Computed values

* wolframite-type ScTaO$_4$: PBEsol (remark: without LO-TO splitting) highest Γ-point phonon frequency 816 cm^-1
* Hg$_2$SnGeP$_4$ (No. 82): PET-OMat-S (machine-learned potential) (remark: without LO-TO splitting) highest Γ-point phonon frequency 342 cm^-1
* ZnPtAs (No. 216), on the lattice of MgPtAs: N12 (remark: without LO-TO splitting) highest Γ-point phonon frequency 146 cm^-1
* Cs$_3$Au$_2$I (No. 71): HSE06 (remark: without LO-TO splitting) highest Γ-point phonon frequency 70 cm^-1
* In$_2$GaAsP$_2$ (No. 119): PET-MAD-S 1.6 (machine-learned potential) (remark: without LO-TO splitting) highest Γ-point phonon frequency 336 cm^-1
* wurtzite BAs (P63mc), +1% biaxial strain in the (10-10) plane: PBEsol (remark: without LO-TO splitting) highest Γ-point phonon frequency 686 cm^-1 [experiment: unstrained BAs (zinc blende, F-43m): highest zone-centre phonon 698 cm⁻¹ (single crystal, 294 K, Raman spectroscopy)]
* In2AsBi (I-42d): PET-OMAD-S (machine-learned potential) (remark: without LO-TO splitting) highest Γ-point phonon frequency 206 cm^-1
* Ge3Pb5 (R3m): PBEsol (remark: without LO-TO splitting) highest Γ-point phonon frequency 194 cm^-1